Simulation summary

At the MEAM (force field) level, rock-salt TiN in Fm-3m (+1.2% biaxial strain in the (001) plane) shows a volume of 9.8 Å³/atom. In experiments on unstrained TiN (Fm-3m), the volume is 9.49 Å³/atom (diffraction).